First-principles data

Compound & Space group & System & Method & Remark & Result & expt. \\
\hline
cubic ZnCo$_{5}$O$_{8}$ & #216 & - & MACE-MPA-0 (machine-learned potential) & - & bulk modulus B 154 GPa & - \\
tetragonal Cr$_{2}$MgO$_{4}$ & #141 & Cr$_\text{Mg}^{0}$ defect, supercell size: 28 atoms & r2SCAN & - & calculated widest band gap in the vicinity of the Fermi level 0.529 eV; calculated HOMO-LUMO gap 0.427 eV & Cr2MgO4 (Fd-3m): optical gap = 1.95 eV (nanostructure, diffuse reflectance) \\
tetragonal GaNi$_{2}$CeAs & #107 & (100) facet, film thickness 4.1 Å & PBEsol & - & work function Φ 4.02 eV & - \\
Ti2CoAl3 & Pmm2 & - & r2SCAN+rVV10 & doubtful: it includes the strain energy of another functional's geometry & formation energy per atom -0.38 eV atom⁻¹ & - \\
hexagonal Sn$_{3}$Rb & #194 & (0001) facet, film thickness 8.1 Å & PBEsol & - & work function Φ 2.25 eV & - \\
monoclinic Mn$_{3}$Ca$_{2}$O$_{8}$ & #12 & - & HSE06 & - & calculated widest band gap in the vicinity of the Fermi level 3.422 eV; calculated HOMO-LUMO gap 3.422 eV; maximum atom-resolved spin moment 2.979 Bohr magnetons & ordered moment = 2.5 μB (for Mn, 4 K, neutron powder diffraction) \\
monoclinic Al$_{3}$Cu$_{5}$ & #12 & Zn$_\text{Cu}$ defect (next to 2 Al and 10 Cu), site fraction 1/15 & PBEsol & - & average distance from the dopant site to its 12 nearest neighbors 2.630 angstrom; atomic volume change ΔΩ/Ω$_{0}$ 0.809 % & - \\
tetragonal MnWAs & #129 & (100) facet, film thickness 3.8 Å & PBE & doubtful & surface formation energy 1.40 J/m^2 & - \\